LiMgAlP2 (P21/c) by DFT-r2SCAN => mean atomic volume 19 Å³/atom
Mg4(CN2)N2 (Pnma) by DFT-HSE06 => mean atomic volume 11 Å³/atom
FeCo2 (P4/mmm) by DFT-r2SCAN => mean atomic volume 11 Å³/atom
triclinic Al$_{35}$SbB$_{12}$N$_{48}$ (P1) by DFT-r2SCAN => mean atomic volume 10 Å³/atom
orthorhombic VP$_{2}$O$_{7}$ (P2$_{1}$2$_{1}$2$_{1}$) by DFT-r2SCAN => mean atomic volume 13 Å³/atom [expt.: VP2O7 (P21): volume 12.38 Å³/atom (diffraction)]
orthorhombic MoNbTaBAs (Cmcm) by r2SCAN+rVV10 => mean atomic volume 15 Å³/atom
monoclinic Cu$_{3}$LuO$_{6}$ (C2/m) by r2SCAN+U+rVV10 => mean atomic volume 11 Å³/atom
cubic Co$_{2}$P (dicobalt phosphide) (Fm$\bar{3}$m) by DFT-r2SCAN => mean atomic volume 11 Å³/atom [expt.: Co2P (Pnma): volume 10.92 Å³/atom (diffraction)]
rhombohedral Hf$_{2}$ScN (R3m) by DFT-r2SCAN => mean atomic volume 17 Å³/atom
tetragonal ReTi$_{2}$ (I4/mmm) by DFT-r2SCAN => mean atomic volume 16 Å³/atom
Ca3HfSi2O9 (P21/c) by DFT-r2SCAN => mean atomic volume 13 Å³/atom [expt.: volume 12.97 Å³/atom (diffraction)]
monoclinic BiCa$_{2}$Br (C2/c) by DFT-r2SCAN => mean atomic volume 33 Å³/atom
orthorhombic PtBa$_{3}$O$_{4}$ (Cmm2) by DFT-r2SCAN => mean atomic volume 19 Å³/atom
Tm6Ni3Zn2 (I4/mmm) by DFT-r2SCAN => mean atomic volume 20 Å³/atom
SmPtGe (I41md) by DFT-PBEsol => mean atomic volume 21 Å³/atom
monoclinic V$_{3}$O (C2/m), spin-restricted by DFT-r2SCAN => mean atomic volume 11 Å³/atom